According to WC, lanthanum tantalate [#13] (+0.5% uniaxial strain along [001]) has an electron effective mass of 1.58 electron masses.
According to HSE06, SbNbTe4 [Imma] has a theoretical band gap of 0.00 eV.
At the PET-MAD-S 1.6 (machine-learned potential) level, cubic CsPbBr3 [Pm-3m] (+1.5% biaxial strain in the (001) plane) shows an energy relative to the unstrained cell of 2.831 meV/atom and a mean in-plane stress, positive in tension of 0.705 GPa.
At the PBE level, Zn2InN [#63] shows a volume of 17.0 Å³ per atom.
According to vdW-DF2, TiMoS4 [#187] (on the lattice of ZrMoS4) (remark: doubtful) has a density of states within about 0.2 eV of the Fermi level of 0.233 states/eV per atom.
At the PBE level, ordered Mg0.5Zn0.5O [#115] (+1% biaxial strain in the (001) plane) shows an energy relative to the unstrained cell of 0.778 meV/atom and a mean in-plane stress, positive in tension of 0.953 GPa.
According to PBEsol, LiDySe2 [#166] has a density of 6.135 g/cm³, a mean distance to the nearest neighbour of 2.800 Å, a lattice constant a of 4.008 Å, a lattice constant c of 19.10 Å and a mean distance from the Dy site to its 6 nearest neighbours of 2.827 Å.
According to PBE+U, LuAgNi6O8 [#148] has a magnetic moment of 0.00 μB per atom.
At the PBE level, HfMoN2 [#187] (-4.5% biaxial strain in the (0001) plane, other dimensions held) shows a mean distance to the nearest neighbour of 2.006 Å, a shortest distance from N to its first shell of neighbours of 2.006 Å and a longest distance from N to its first shell of neighbours of 2.223 Å.
According to PBE, a two-dimensional (2D) nanosheet of YSbTe2Se (remark: doubtful) has an electron affinity of 4.69 eV.
According to HSE06@PBE, CdZnTe2 [P-4m2] has a theoretical band gap of 1.45 eV.
According to PBE+D3(BJ), 1T-hafnium disulfide [#164] (+2% uniaxial strain along [1-100], other dimensions held) has a mean distance to the nearest neighbour of 2.544 Å, a shortest distance from Hf to its first shell of neighbours of 2.544 Å and a longest distance from Hf to its first shell of neighbours of 2.559 Å.
According to HSE06@PBE, ordered In0.5Ga1.5O3 [#146] has a theoretical band gap of 3.78 eV. Measurements on In0.5Ga1.5O3 (alloy, monoclinic beta-Ga2O3 type (dominant), C2/m) find a band gap of 4.55 eV (film).
At the PET-MAD-S 1.6 (machine-learned potential) level, CsCl-type LaHg shows a shear modulus (Hill average) of 14.57 GPa, a Young's modulus (Hill average) of 39.89 GPa, an elastic constant C11 of 59.94 GPa, an elastic constant C12 of 46.28 GPa, an elastic constant C44 of 24.06 GPa and a Poisson's ratio (Hill average) of 0.369.
According to r2SCAN, ordered Ta0.4Nb0.6C [#166] has a volume of 11.2 Å³ per atom.
According to PBE, Ni4SiGe3 [Pm] has a volume of 13.5 Å³ per atom.
At the PBE0@PBE level, Sr2Ca2As2O [#35] (-2% biaxial strain in the (100) plane) shows a theoretical smallest direct gap of 2.801 eV.
According to LDA, SbB2As3 [#164] has a formation energy of 0.24 eV per atom.
At the PBE level, Sc3NbN4 [#221] shows a density of states within about 0.2 eV of the Fermi level of 0.211 states/eV per atom.
At the PBEsol level, IrPt3GeSi3 [#6] shows a formation energy of -0.69 eV per atom.
According to PBE+U, Cr2S3O9 [#176] has a lattice constant a of 7.856 Å and a lattice constant c of 7.344 Å.
According to HSE06@PBE, a two-dimensional (2D) nanosheet of SnSb2Te4 has a theoretical band gap of 0.89 eV.
According to MEAM (force field), Fe2CoNi [#123] (+0.5% biaxial strain in the (001) plane) has an energy relative to the unstrained cell of 0.377 meV/atom and a mean in-plane stress, positive in tension of 1.068 GPa.
According to PBE, MoReS2Se2 [#8] (+1.6% biaxial strain in the (100) plane, other dimensions held) has a density of states within about 0.2 eV of the Fermi level of 0.469 states/eV per atom.
At the PBEsol level, W2NiPt [#25] shows a density of states within about 0.2 eV of the Fermi level of 0.705 states/eV per atom and a mean Fermi velocity of 3.724 10⁵ m/s.
At the rigid-ion Morse (force field) level, ordered Sn0.5Ge0.5O2 [#65] (at 7.5 GPa) shows a volume of 10.3 Å³ per atom.
According to PET-OMat-S (machine-learned potential), TiAg [#129] has a volume of 17.2 Å³ per atom. In experiments on TiAg (P4/mmm), the volume is 17.17 Å³/atom (diffraction).
At the MACE-MPA-0 (machine-learned potential) level, SrPbSn2O6 [#121] (+1% uniaxial strain along [001]) shows a volume of 13.9 Å³ per atom.
According to PET-OMat-S (machine-learned potential), Nb4TaVC2N4 [#8] (+1% uniaxial strain along [100]) has an energy relative to the unstrained cell of 1.815 meV/atom and a uniaxial stress, positive in tension of 5.027 GPa.
According to PBEsol, Pb3Sn2Se2Te3 [#107] (-3% uniaxial strain along [110]) has a theoretical band gap of 0.29 eV.
At the MACE-MPA-0 (machine-learned potential) level, ordered Sn0.5Si0.5O2 [#109] (-2.4% biaxial strain in the (001) plane) shows a volume of 10.0 Å³ per atom.
At the PBEsol level, BiPd [#36] shows a longest distance from Bi to its first shell of neighbours of 3.275 Å.